Relaxed structures from a DFT study of Co on Zr's site in Pb2ZrTiO6 (R3m)

They can include metastable forms and reference structures, such as a clean host or a free molecule. Learned potentials proposed many of the starting structures, and made any amorphous part.

A periodic cell (CoO36Pb12Ti6Zr5, charge +4, atomic moments summing to 1 μB), relaxed in r2SCAN with forces of up to 0.20 eV/Å left:
60
Lattice="5.7339 -6.621 -4.7477 -2.867 8.2762 -4.7477 5.7339 6.621 4.7477" pbc="T T T"
O 3.084 0.214 -7.751
O 4.411 2.701 -7.688
Ti 2.773 1.608 -6.148
O 4.385 0.931 -5.397
O 4.397 5.606 -5.343
O 7.169 5.788 -5.305
O 1.546 6.032 -5.31
O 2.74 3.253 -5.206
O 5.503 -1.769 -5.11
Pb 5.603 3.375 -4.996
Pb 2.894 -1.593 -4.85
Pb 5.851 -6.292 -4.634
Zr 8.614 5.013 -3.975
Zr 5.786 0.09 -3.919
Zr 2.832 4.979 -3.845
O 1.326 9.12 -3.114
O 3.159 -3.125 -2.886
O 0.566 1.664 -2.873
O 5.954 1.819 -2.865
O 4.383 4.092 -2.864
O 7.125 -1.018 -2.813
O 3.958 -0.282 -2.817
O 3.049 6.793 -2.845
O 7.282 9.031 -2.821
O 1.303 4.245 -2.721
O 7.115 4.293 -2.698
O 4.184 9.246 -2.723
Pb -0.022 7.04 -2.636
Pb 2.573 11.281 -2.56
Pb 5.893 -3.284 -2.514
Pb 8.626 1.696 -2.479
Pb 5.656 6.482 -2.538
Pb 2.626 1.364 -2.206
Ti 5.856 3.334 -1.659
Ti 2.81 -1.839 -1.527
Ti -0.045 3.466 -1.543
Ti 8.585 -1.535 -1.416
Ti 2.985 8.209 -1.399
O 4.087 2.156 -0.716
O 10.187 2.183 -0.602
O 1.475 7.375 -0.585
O 1.516 2.452 -0.479
O 7.2 2.577 -0.499
O 5.506 4.895 -0.488
O 7.259 7.237 -0.545
O 2.683 9.908 -0.541
O 4.49 12.158 -0.485
O 8.445 -0.055 -0.395
O 2.482 0.03 -0.413
O 4.368 7.6 -0.379
Pb 5.628 0.03 -0.131
Pb 2.866 4.794 -0.138
Pb 5.798 9.823 -0.069
Co 2.843 1.674 0.675
Zr 8.567 1.668 0.917
Zr 5.708 6.419 0.923
O 3.09 3.204 1.581
O 4.31 10.466 1.942
O 7.173 5.593 2.002
O 4.102 5.819 1.965

A periodic cell (CoO36Pb12Ti6Zr5, charge +4, atomic moments summing to 2.8 μB), relaxed in r2SCAN with forces of up to 0.15 eV/Å left:
60
Lattice="5.7339 -6.621 -4.7477 -2.867 8.2762 -4.7477 5.7339 6.621 4.7477" pbc="T T T"
O 4.419 2.752 -7.783
O 3.104 0.153 -7.654
Ti 2.742 1.565 -6.192
O 4.433 1.011 -5.423
O 4.403 5.628 -5.372
O 2.79 3.271 -5.261
O 7.186 5.838 -5.285
O 1.559 6.036 -5.331
O 5.517 -1.725 -5.165
Pb 5.523 3.339 -4.979
Pb 0.066 3.234 -4.791
Zr 5.78 0.089 -3.934
Zr 2.815 4.992 -3.878
Zr 8.592 4.983 -3.925
O 1.288 9.11 -3.165
O 3.185 -3.129 -2.866
O 3.937 -0.254 -2.886
O 0.585 1.631 -2.853
O 5.965 1.838 -2.914
O 4.396 4.102 -2.918
O 3.055 6.802 -2.854
O 7.125 -1.023 -2.842
O 1.296 4.26 -2.772
O 7.278 9.015 -2.813
O 7.127 4.277 -2.672
O 4.143 9.286 -2.743
Pb 5.658 6.393 -2.566
Pb -0.029 6.97 -2.613
Pb 5.849 -3.343 -2.494
Pb 8.595 1.739 -2.485
Pb 2.634 11.304 -2.512
Pb 2.664 1.414 -2.223
Ti 5.808 3.28 -1.606
Ti 2.798 -1.799 -1.518
Ti -0.066 3.425 -1.504
Ti 8.582 -1.521 -1.418
Ti 3.014 8.209 -1.399
O 4.173 2.191 -0.78
O 10.121 2.309 -0.588
O 1.499 7.354 -0.605
O 2.566 0.06 -0.492
O 1.596 2.561 -0.534
O 7.148 2.564 -0.479
O 5.478 4.907 -0.525
O 7.279 7.223 -0.512
O 2.678 9.912 -0.548
O 4.476 12.199 -0.48
O 8.442 -0.028 -0.41
O 4.378 7.617 -0.367
Pb 2.809 4.835 -0.15
Pb 5.646 0.041 -0.142
Pb 0.042 0.102 -0.056
Pb 8.608 4.981 -0.108
Co 2.849 1.684 0.686
Zr 8.613 1.663 0.935
Zr 5.706 6.414 0.908
O 3.13 3.195 1.536
O 4.335 10.435 1.887
O 7.138 5.499 1.97
O 4.101 5.808 1.958

A periodic cell (CoO36Pb12Ti6Zr5, charge +4, atomic moments summing to 1 μB), relaxed in r2SCAN with forces of up to 0.17 eV/Å left:
60
Lattice="5.7339 -6.621 -4.7477 -2.867 8.2762 -4.7477 5.7339 6.621 4.7477" pbc="T T T"
O 4.35 2.934 -7.928
O 3.122 0.164 -7.571
Ti 2.711 1.539 -6.175
O 4.383 5.569 -5.353
O 5.54 -1.684 -5.255
O 4.488 1.042 -5.337
O 2.776 3.286 -5.332
O 7.16 5.904 -5.222
O 1.516 6.147 -5.168
Pb 5.533 3.307 -5.037
Pb 2.681 8.322 -4.596
Zr 5.694 -0.029 -3.88
Zr 2.834 4.94 -3.892
Zr 8.54 5.041 -3.896
O 1.175 8.904 -3.004
O 7.177 -1.233 -2.901
O 4.318 3.944 -2.894
O 1.246 4.173 -2.884
O 3.082 6.754 -2.851
O 4.146 -0.72 -2.816
O 5.986 1.741 -2.817
O 4.054 9.222 -2.783
O 3.07 -3.27 -2.688
O 7.184 8.906 -2.749
Pb 5.775 -3.351 -2.574
O 0.204 1.611 -2.558
O 7.045 4.318 -2.597
Pb -0.066 6.775 -2.604
Pb 8.58 1.727 -2.474
Pb 5.581 6.466 -2.459
Pb 2.86 1.747 -2.439
Ti 5.805 3.271 -1.593
Ti -0.113 3.429 -1.597
Ti 2.841 -1.577 -1.472
Ti 8.533 -1.564 -1.354
Ti 3.019 8.219 -1.326
O 2.551 0.085 -0.56
O 4.398 2.013 -0.481
O 1.92 2.963 -0.492
O 5.076 4.889 -0.483
O 8.233 -0.016 -0.447
O 10.134 2.376 -0.429
O 7.163 2.696 -0.41
O 1.848 6.933 -0.414
O 7.275 7.194 -0.436
O 4.508 7.701 -0.445
O 2.65 9.824 -0.422
O 4.423 12.273 -0.416
Pb 5.676 10.116 -0.191
Pb 0.117 0.15 -0.117
Pb 8.631 4.874 -0.033
Pb 2.876 4.882 0.162
Co 2.937 1.738 0.693
Zr 8.625 1.661 0.952
Zr 5.733 6.636 1.006
O 3.298 3.204 1.656
O 7.117 5.494 1.924
O 4.029 5.836 1.919
O 4.26 10.517 1.937
Pb 5.69 3.219 2.185

A periodic cell (CoO36Pb12Ti6Zr5, charge +2, atomic moments summing to 2.8 μB), relaxed in r2SCAN:
60
Lattice="5.7339 -6.621 -4.7477 -2.867 8.2762 -4.7477 5.7339 6.621 4.7477" pbc="T T T"
O 4.481 2.374 -7.891
O 1.643 2.586 -7.615
Ti 2.786 1.61 -6.186
O 4.31 0.802 -5.366
O 4.321 5.764 -5.361
O 2.96 3.311 -5.334
O 7.083 5.643 -5.34
O 1.422 5.749 -5.318
O 5.891 -1.748 -5.24
Pb 5.8 3.395 -4.864
Pb 0.055 3.282 -4.769
Zr 5.746 0.004 -3.901
Zr 2.875 4.986 -3.895
Zr 8.641 5.059 -3.941
O 1.317 9.216 -3.077
O 4.276 -0.916 -2.874
O 7.311 -0.915 -2.879
O 1.423 3.989 -2.861
O 7.163 4.087 -2.853
O 2.763 6.789 -2.907
O 8.526 6.792 -2.883
O 1.58 -0.745 -2.824
O 5.762 1.747 -2.828
O 4.459 4.214 -2.838
O 4.156 9.098 -2.838
Pb 0.067 6.976 -2.555
Pb 5.849 -3.335 -2.484
Pb 2.735 1.578 -2.493
Pb 8.494 1.896 -2.492
Pb 5.807 6.399 -2.489
Ti -0.072 3.379 -1.556
Ti 2.893 -1.691 -1.534
Ti 5.672 3.264 -1.496
Ti 2.995 8.21 -1.454
Ti 8.595 -1.519 -1.448
O 1.475 2.226 -0.579
O 5.843 4.972 -0.554
O 1.403 7.528 -0.617
O 2.888 9.916 -0.56
O 8.682 -0.019 -0.468
O 3.051 0.089 -0.549
O 4.251 2.526 -0.51
O 7.159 2.464 -0.547
O 10.034 2.51 -0.541
O 4.281 7.375 -0.511
O 7.158 7.508 -0.496
O 4.313 12.506 -0.531
Pb 5.573 0.09 -0.102
Pb 0.056 0.221 -0.076
Pb 2.775 4.828 -0.1
Pb 8.56 4.958 -0.042
Co 2.839 1.624 0.664
Zr 8.587 1.662 0.915
Zr 5.674 6.54 0.939
O 2.663 3.097 1.574
O 8.506 3.448 1.889
O 4.236 5.497 1.893
O 5.7 8.33 1.89
O 4.39 10.719 1.916
Pb 5.613 3.159 2.25

A periodic cell (CoO36Pb12Ti6Zr5, charge +1, atomic moments summing to 1.9 μB), relaxed in r2SCAN with forces of up to 0.19 eV/Å left:
60
Lattice="5.7339 -6.621 -4.7477 -2.867 8.2762 -4.7477 5.7339 6.621 4.7477" pbc="T T T"
O 4.155 2.477 -7.649
Ti 2.937 1.662 -6.242
Pb 6.022 3.489 -5.513
O 4.334 5.674 -5.304
O 7.059 5.685 -5.287
O 5.636 -1.722 -5.188
O 4.239 0.777 -5.244
O 2.755 3.264 -5.217
O 1.328 5.75 -5.153
Pb 0.302 3.485 -5.053
Pb 3.154 -1.556 -4.935
Zr 8.686 4.989 -3.961
Zr 5.863 0.064 -3.884
Zr 3.001 5.021 -3.887
O 1.064 9.064 -2.935
O 7.194 -1.02 -2.791
O 4.186 -0.856 -2.813
O 1.341 4.052 -2.793
O 7.109 4.121 -2.758
O 2.707 6.732 -2.789
O 8.471 6.691 -2.836
O 4.084 9.093 -2.822
Pb 6.023 -3.285 -2.66
O 7.055 9.004 -2.687
O 5.577 1.642 -2.607
Pb 8.932 1.815 -2.561
O 4.225 3.998 -2.625
Pb 0.246 6.781 -2.616
Pb 6.059 6.788 -2.596
Pb 3.083 1.76 -2.507
Ti 5.889 3.402 -1.661
Ti 0.076 3.372 -1.557
Ti 2.966 -1.613 -1.524
Ti 8.61 -1.501 -1.462
Ti 3.031 8.21 -1.452
O 1.374 7.507 -0.552
O 9.956 2.509 -0.489
O 7.189 7.366 -0.513
O 2.711 9.892 -0.539
O 4.284 12.413 -0.508
O 2.708 0.002 -0.425
O 8.561 -0.038 -0.434
O 1.367 2.379 -0.394
O 6.983 2.434 -0.405
O 5.584 4.845 -0.407
O 4.291 7.477 -0.43
Pb 0.241 0.101 -0.253
O 4.002 2.313 -0.327
Pb 5.64 0.398 -0.13
Pb 3.149 4.668 -0.09
Co 2.716 1.576 0.761
Zr 8.618 1.718 0.86
Zr 5.818 6.605 0.86
O 2.681 3.064 1.824
O 4.184 5.641 1.924
O 8.513 3.368 2.038
O 7.162 5.676 2.019
O 4.299 10.621 1.973
O 5.61 8.242 2.077
Pb 5.971 3.471 2.16

A periodic cell (CoO78Pb26Ti13Zr12, charge -1), relaxed in r2SCAN:
130
Lattice="11.4679 -3.3105 4.7477 8.6009 1.6552 -9.4954 2.867 8.2762 9.4954" pbc="T T T"
O 9.962 2.446 -7.616
Ti 8.627 1.675 -6.241
O 7.181 0.816 -5.335
O 10.04 0.808 -5.319
O 12.927 0.849 -5.254
O 8.627 3.303 -5.318
Pb 11.45 3.309 -4.759
Zr 11.489 -0.029 -3.853
Zr 17.227 0.032 -3.932
Zr 8.585 4.957 -3.862
O 15.731 -0.897 -2.89
O 18.702 -0.934 -2.888
O 11.437 1.741 -2.868
O 17.179 1.749 -2.857
O 5.713 1.757 -2.866
O 12.836 4.049 -2.872
O 7.071 4.079 -2.855
O 10.125 4.081 -2.874
O 13.013 -0.887 -2.85
Pb 8.62 1.618 -2.408
Pb 14.396 1.674 -2.421
Pb 11.42 6.662 -2.443
Ti 14.311 -1.637 -1.484
Ti 5.751 3.328 -1.5
Ti 11.48 3.293 -1.508
Ti 17.208 3.317 -1.504
O 2.818 0.004 -0.561
O 14.39 0.004 -0.557
O 4.319 2.441 -0.569
O 12.897 2.457 -0.569
O 15.769 2.48 -0.551
O 18.639 2.488 -0.567
O 11.464 4.944 -0.567
O 17.197 4.981 -0.574
O 12.912 7.428 -0.575
O 10.068 7.465 -0.567
O 8.604 0.036 -0.542
O 7.199 2.47 -0.542
O 10.018 2.464 -0.543
Pb 5.929 0.099 -0.053
Pb 8.61 4.776 -0.053
Pb 17.138 0.034 -0.037
Pb 11.314 0.098 -0.046
Pb 14.384 5 -0.012
Co 8.612 1.659 0.644
Zr 2.934 1.634 0.921
Zr 14.302 1.67 0.913
Zr 11.426 6.565 0.876
O 7.253 0.878 1.72
O 9.97 0.868 1.716
O 8.615 3.23 1.716
O 5.825 -1.499 1.888
O 11.432 -1.509 1.884
O 4.477 0.81 1.895
O 12.745 0.821 1.877
O 15.822 0.752 1.898
O 2.855 3.418 1.883
O 14.371 3.435 1.887
O 20.103 3.388 1.871
O 7.261 5.646 1.881
O 9.941 5.667 1.882
O 18.698 5.674 1.878
O 13.044 5.836 1.882
O 15.731 5.776 1.869
O 11.533 8.346 1.858
Pb 8.618 -1.18 2.154
Pb 6.149 3.069 2.154
Pb 11.067 3.073 2.155
Pb 14.468 -1.723 2.313
Pb 17.226 3.439 2.314
Pb 14.2 8.114 2.272
Pb 8.594 8.502 2.258
Ti 5.665 -0.046 3.285
Ti 11.569 -0.037 3.283
Ti 14.302 4.915 3.265
Ti 20.083 5.016 3.261
Ti 8.595 5.052 3.281
O 10.008 4.102 4.147
O 7.211 -0.762 4.157
O 10.04 -0.781 4.16
O 12.925 -0.796 4.224
O 17.183 1.631 4.21
O 5.796 1.653 4.163
O 11.423 1.655 4.154
O 7.211 4.077 4.158
O 18.623 4.142 4.182
O 15.8 4.163 4.18
O 8.594 6.596 4.239
O 14.336 6.64 4.178
O 20.053 6.567 4.25
O 4.255 4.187 4.273
O 12.956 4.174 4.263
Pb 8.587 1.669 4.684
Pb 17.247 6.543 4.721
Pb 5.677 6.639 4.738
Pb 11.494 6.639 4.726
Pb 14.345 1.669 4.75
Zr 5.731 3.308 5.585
Zr 11.448 3.325 5.58
Zr 17.248 3.27 5.639
Zr 8.614 8.29 5.616
O 7.245 2.441 6.638
O 9.945 2.438 6.627
O 12.934 2.416 6.603
O 15.628 2.521 6.628
O 17.24 5.047 6.619
O 5.81 5.069 6.608
O 11.453 5.081 6.624
O 4.345 7.367 6.615
O 10.133 7.446 6.634
O 12.805 7.421 6.628
O 7.041 7.492 6.624
Pb 11.523 0.079 7.055
Pb 8.556 4.917 7.069
Pb 14.361 4.853 7.056
Ti 14.384 1.621 8.009
Ti 5.737 6.614 8.013
Ti 11.474 6.61 7.986
O 12.887 0.825 8.914
O 14.295 3.327 8.918
O 15.812 5.748 8.944
O 7.163 5.785 8.928
O 10.036 5.822 8.924
O 12.902 5.819 8.934
O 18.677 5.829 8.909
Pb 11.501 3.275 9.473
Pb 2.909 8.23 9.476
Zr 8.646 5.022 10.391
Zr 14.307 5.01 10.389
O 12.829 4.055 11.376

A periodic cell (CoO78Pb26Ti13Zr12, charge +1, atomic moments summing to 1.9 μB), relaxed in r2SCAN:
130
Lattice="11.4679 -3.3105 4.7477 8.6009 1.6552 -9.4954 2.867 8.2762 9.4954" pbc="T T T"
O 9.969 2.431 -7.604
Ti 8.627 1.691 -6.24
O 7.17 0.833 -5.332
O 10.013 0.795 -5.309
O 12.914 0.839 -5.254
O 8.625 3.317 -5.315
Pb 11.423 3.355 -4.765
Zr 11.486 -0.003 -3.85
Zr 17.222 0.063 -3.929
Zr 8.569 4.971 -3.87
O 15.717 -0.874 -2.891
O 18.69 -0.922 -2.889
O 5.703 1.776 -2.867
O 11.432 1.762 -2.864
O 10.124 4.118 -2.877
O 12.823 4.085 -2.876
O 12.993 -0.897 -2.85
O 17.159 1.77 -2.85
O 7.072 4.104 -2.843
Pb 8.62 1.637 -2.435
Pb 14.419 1.694 -2.418
Pb 11.364 6.63 -2.444
Ti 14.321 -1.619 -1.479
Ti 5.736 3.335 -1.496
Ti 11.481 3.3 -1.51
Ti 17.209 3.341 -1.503
O 2.836 0.01 -0.55
O 14.374 0.027 -0.556
O 4.324 2.446 -0.568
O 7.207 2.467 -0.554
O 10.002 2.476 -0.567
O 12.892 2.493 -0.561
O 18.649 2.516 -0.571
O 11.447 4.968 -0.58
O 17.206 5.006 -0.568
O 10.044 7.475 -0.564
O 12.905 7.452 -0.55
O 8.626 0.147 -0.541
O 15.764 2.508 -0.549
Pb 5.906 0.104 -0.09
Pb 11.322 0.082 -0.09
Pb 8.582 4.838 -0.109
Pb 17.142 0.044 -0.033
Pb 14.361 4.988 -0.017
Pb 11.491 9.87 -0.022
Co 8.61 1.663 0.663
Zr 2.926 1.622 0.914
Zr 14.299 1.668 0.91
Zr 11.4 6.563 0.872
O 7.341 0.854 1.649
O 8.643 3.139 1.597
O 9.927 0.888 1.656
O 5.846 -1.464 1.878
O 11.41 -1.466 1.874
O 15.821 0.779 1.907
O 4.526 0.852 1.882
O 12.705 0.869 1.881
O 2.905 3.413 1.871
O 14.351 3.448 1.879
O 20.119 3.408 1.87
O 7.252 5.582 1.864
O 9.916 5.612 1.861
O 18.678 5.684 1.882
O 13.008 5.83 1.884
O 15.698 5.808 1.886
O 11.503 8.342 1.868
Pb 8.606 -1.259 2.191
Pb 11.213 3.119 2.23
Pb 14.497 -1.764 2.295
Pb 5.853 3.22 2.279
Pb 17.2 3.421 2.312
Pb 14.158 8.092 2.256
Pb 8.6 8.555 2.253
Ti 11.589 -0.054 3.298
Ti 5.635 -0.047 3.297
Ti 14.3 4.924 3.272
Ti 20.064 5.035 3.255
Ti 8.59 5.087 3.294
O 10.03 -0.771 4.147
O 7.207 -0.747 4.141
O 11.412 1.663 4.148
O 7.214 4.066 4.138
O 9.988 4.079 4.133
O 12.923 -0.795 4.249
O 17.184 1.64 4.211
O 5.795 1.663 4.158
O 18.626 4.131 4.182
O 4.318 4.163 4.171
O 12.903 4.155 4.211
O 15.78 4.163 4.189
O 8.586 6.611 4.248
O 14.283 6.63 4.194
O 20.033 6.594 4.239
Pb 8.567 1.708 4.663
Pb 14.374 1.662 4.74
Pb 17.241 6.563 4.726
Pb 5.675 6.692 4.741
Pb 11.542 6.69 4.693
Zr 5.724 3.331 5.605
Zr 11.45 3.319 5.589
Zr 17.252 3.287 5.64
Zr 8.629 8.304 5.619
O 9.947 2.445 6.628
O 12.939 2.397 6.605
O 7.25 2.482 6.64
O 15.647 2.51 6.622
O 5.804 5.099 6.605
O 11.46 5.089 6.647
O 17.239 5.051 6.632
O 4.353 7.415 6.635
O 12.801 7.437 6.631
O 7.041 7.522 6.625
O 10.138 7.47 6.661
Pb 11.514 0.092 7.052
Pb 8.51 4.933 7.071
Pb 14.411 4.917 7.063
Ti 11.466 6.559 7.941
Ti 14.361 1.656 7.999
Ti 5.711 6.617 8.019
O 12.92 0.816 8.914
O 14.317 3.334 8.934
O 7.167 5.805 8.926
O 15.809 5.768 8.948
O 12.919 5.865 8.933
O 18.671 5.854 8.916
O 10.054 5.856 8.953
Pb 11.462 3.303 9.481
Zr 8.618 5.038 10.396
Zr 14.301 5.021 10.399
O 12.806 4.107 11.385

A periodic cell (CoO78Pb26Ti13Zr12, charge +3), relaxed in r2SCAN:
130
Lattice="11.4679 -3.3105 4.7477 8.6009 1.6552 -9.4954 2.867 8.2762 9.4954" pbc="T T T"
O 9.948 2.488 -7.562
Ti 8.623 1.66 -6.218
O 7.203 0.753 -5.31
O 10.053 0.853 -5.271
O 8.532 3.3 -5.301
O 12.971 0.729 -5.24
Pb 11.416 3.319 -4.767
Zr 17.22 0.034 -3.888
Zr 11.481 -0.036 -3.843
Zr 8.59 4.974 -3.845
O 18.671 -1.01 -2.878
O 10.056 3.964 -2.853
O 12.763 4.133 -2.856
O 12.956 -0.995 -2.824
O 15.691 -0.836 -2.847
O 11.546 1.713 -2.832
O 5.768 1.759 -2.848
O 17.315 1.751 -2.826
O 7.029 4.158 -2.845
Pb 8.667 1.661 -2.45
Pb 14.347 1.716 -2.41
Pb 11.404 6.731 -2.432
Ti 14.315 -1.626 -1.453
Ti 5.77 3.315 -1.47
Ti 11.502 3.326 -1.516
Ti 17.224 3.321 -1.467
O 12.958 2.564 -0.567
O 11.35 4.942 -0.556
O 2.795 -0.002 -0.528
O 14.249 -0.005 -0.491
O 8.562 0.054 -0.519
O 10.06 2.339 -0.545
O 4.4 2.368 -0.536
O 15.818 2.406 -0.52
O 7.3 2.54 -0.543
O 18.697 2.574 -0.536
O 17.119 4.978 -0.518
O 12.937 7.4 -0.532
O 10.093 7.547 -0.52
Pb 5.917 0.112 -0.075
Pb 11.347 0.116 -0.131
Pb 8.605 4.83 -0.094
Pb 17.168 0.05 -0.015
Pb 14.414 5.003 -0.025
Pb 11.489 9.797 -0.006
Co 8.647 1.669 0.63
Zr 2.925 1.591 0.935
Zr 14.326 1.692 0.913
Zr 11.409 6.521 0.899
O 8.855 3.162 1.619
O 9.923 0.866 1.654
O 7.328 0.972 1.666
O 11.582 -1.405 1.848
O 6.01 -1.471 1.897
O 15.76 0.712 1.95
O 4.514 0.761 1.901
O 12.567 1.164 1.918
O 3.022 3.384 1.895
O 20.225 3.397 1.909
O 14.512 3.466 1.854
O 7.234 5.496 1.875
O 9.907 5.649 1.9
O 18.686 5.624 1.888
O 13.023 5.767 1.873
O 15.706 5.868 1.946
O 11.603 8.315 1.898
Pb 8.519 -1.163 2.225
Pb 14.56 -1.784 2.308
Pb 5.84 3.155 2.324
Pb 17.198 3.395 2.32
Pb 14.13 8.049 2.263
Pb 8.569 8.534 2.266
Pb 10.998 2.861 2.393
Ti 5.628 -0.061 3.326
Ti 11.58 -0.133 3.332
Ti 14.286 4.885 3.263
Ti 20.057 5.028 3.285
Ti 8.554 5.064 3.287
O 10.027 4.044 4.09
O 12.871 3.995 4.092
O 10.09 -0.897 4.151
O 7.263 -0.691 4.167
O 5.712 1.631 4.197
O 11.275 1.589 4.207
O 17.139 1.619 4.234
O 7.242 3.99 4.172
O 18.657 4.082 4.205
O 4.363 4.182 4.188
O 15.779 4.16 4.229
O 14.19 6.573 4.226
O 12.988 -0.741 4.259
O 8.531 6.561 4.273
O 19.954 6.59 4.258
Pb 17.235 6.535 4.745
Pb 11.527 6.645 4.717
Pb 14.419 1.626 4.751
Pb 8.528 1.702 4.755
Pb 5.683 6.697 4.755
Zr 5.72 3.338 5.648
Zr 11.48 3.299 5.647
Zr 8.646 8.285 5.632
Zr 17.241 3.27 5.654
O 12.93 2.316 6.622
O 5.845 5.082 6.648
O 11.558 5.067 6.623
O 7.021 7.546 6.646
O 7.175 2.347 6.672
O 15.638 2.532 6.662
O 9.888 2.558 6.666
O 17.325 5.022 6.652
O 4.323 7.357 6.656
O 10.098 7.361 6.675
O 12.77 7.484 6.659
Pb 11.522 0.012 7.083
Pb 14.403 4.925 7.087
Pb 8.627 4.953 7.101
Ti 14.379 1.641 8.022
Ti 5.74 6.601 8.045
Ti 11.484 6.631 8.003
O 12.975 0.717 8.941
O 10.105 5.736 8.942
O 18.69 5.862 8.94
O 14.259 3.304 8.974
O 15.844 5.675 8.957
O 7.208 5.85 8.973
O 12.97 5.906 8.953
Pb 11.498 3.325 9.506
Zr 8.634 5.017 10.419
Zr 14.315 5.037 10.417
O 12.812 4.162 11.423

A periodic cell (CoO78Pb26Ti13Zr12, charge -3, atomic moments summing to 2.1 μB), relaxed in r2SCAN with forces of up to 0.10 eV/Å left:
130
Lattice="11.4679 -3.3105 4.7477 8.6009 1.6552 -9.4954 2.867 8.2762 9.4954" pbc="T T T"
O 9.918 2.464 -7.626
Ti 8.59 1.663 -6.24
O 7.16 0.822 -5.316
O 10.028 0.837 -5.321
O 12.872 0.844 -5.3
O 15.768 0.848 -5.294
O 8.59 3.313 -5.321
Pb 11.456 3.289 -4.765
Zr 11.456 -0.015 -3.866
Zr 17.187 -0.001 -3.889
Zr 8.578 4.95 -3.863
O 12.977 -0.879 -2.859
O 15.673 -0.884 -2.871
O 18.684 -0.917 -2.864
O 11.45 1.746 -2.867
O 17.182 1.75 -2.868
O 5.741 1.754 -2.868
O 7.057 4.094 -2.861
O 10.109 4.087 -2.865
O 12.819 4.069 -2.887
Pb 14.322 1.663 -2.422
Pb 11.395 6.641 -2.421
Pb 8.573 1.628 -2.284
Ti 14.295 -1.644 -1.492
Ti 5.709 3.326 -1.505
Ti 11.454 3.311 -1.502
Ti 17.185 3.306 -1.494
O 2.801 -0.001 -0.562
O 14.335 -0.002 -0.571
O 4.262 2.461 -0.575
O 12.916 2.469 -0.578
O 15.764 2.46 -0.57
O 18.631 2.495 -0.566
O 11.466 4.982 -0.565
O 17.161 4.959 -0.573
O 12.889 7.44 -0.574
O 10.036 7.456 -0.574
O 8.581 -0.08 -0.523
O 7.077 2.505 -0.524
O 10.085 2.515 -0.522
Pb 17.142 -0.003 -0.02
Pb 5.888 0.142 -0.008
Pb 11.296 0.082 0.007
Pb 8.602 4.795 -0.002
Pb 14.336 5.013 -0.013
Co 8.599 1.654 0.711
Zr 2.878 1.661 0.885
Zr 14.288 1.682 0.888
Zr 11.442 6.608 0.881
O 11.476 -1.565 1.883
O 15.799 0.735 1.857
O 4.38 0.786 1.888
O 7.065 0.777 1.931
O 10.111 0.758 1.944
O 12.804 0.776 1.885
O 2.821 3.425 1.871
O 8.595 3.423 1.925
O 14.363 3.428 1.882
O 20.087 3.386 1.87
O 7.226 5.73 1.892
O 9.936 5.739 1.878
O 18.678 5.671 1.869
O 13.011 5.795 1.875
O 15.69 5.768 1.859
O 11.482 8.373 1.875
Pb 8.559 -1.191 2.183
Pb 6.137 3.09 2.185
Pb 11.043 3.102 2.187
Pb 14.276 -1.599 2.321
Pb 17.197 3.41 2.322
Pb 14.312 8.222 2.322
Pb 8.578 8.346 2.308
Ti 8.582 4.984 3.25
Ti 5.713 0.006 3.251
Ti 11.437 0.008 3.251
Ti 14.274 4.933 3.253
Ti 20.059 5.013 3.269
O 10.033 -0.854 4.204
O 12.903 -0.826 4.178
O 5.734 1.661 4.196
O 11.448 1.653 4.198
O 17.14 1.669 4.188
O 7.176 4.117 4.197
O 10.024 4.141 4.182
O 18.609 4.132 4.17
O 4.264 4.18 4.241
O 15.784 4.185 4.163
O 8.596 6.64 4.189
O 14.319 6.643 4.166
O 20.025 6.568 4.249
O 12.946 4.152 4.252
Pb 11.469 -3.291 4.729
Pb 14.302 1.667 4.732
Pb 5.676 6.628 4.73
Pb 11.441 6.623 4.725
Pb 17.203 6.583 4.719
Pb 8.555 1.671 4.753
Zr 5.703 3.326 5.601
Zr 11.446 3.319 5.598
Zr 17.199 3.285 5.621
Zr 8.572 8.277 5.634
O 7.23 2.43 6.625
O 9.928 2.442 6.626
O 12.932 2.425 6.63
O 15.613 2.502 6.613
O 5.763 5.064 6.623
O 11.463 5.07 6.601
O 17.205 5.062 6.611
O 4.35 7.363 6.609
O 7.048 7.419 6.629
O 10.096 7.402 6.636
O 12.781 7.428 6.627
Pb 11.5 0.052 7.064
Pb 8.528 4.949 7.08
Pb 14.323 4.876 7.063
Ti 14.368 1.622 8.002
Ti 5.714 6.64 8.01
Ti 11.453 6.602 7.992
O 12.885 0.816 8.915
O 14.309 3.312 8.916
O 15.781 5.747 8.931
O 7.141 5.777 8.927
O 10.008 5.753 8.913
O 12.905 5.774 8.927
O 18.643 5.813 8.918
Pb 11.451 3.288 9.487
Zr 8.613 5.006 10.38
Zr 14.29 4.979 10.378
O 12.804 4.055 11.375
O 8.608 6.722 11.4
